Calculated properties

Q: What does r2SCAN give for KTP-type CsTiO(AsO₄)?
A: The average volume per atom is 15.5 Å3/atom.
In experiments on it, the volume is 15.47 Å³/atom (297 K, diffraction).

Q: What does r2SCAN+rVV10 give for Ge1 Rb1 Se3 Tl1 (C2/m)?
A: The average volume per atom is 31.2 Å3/atom.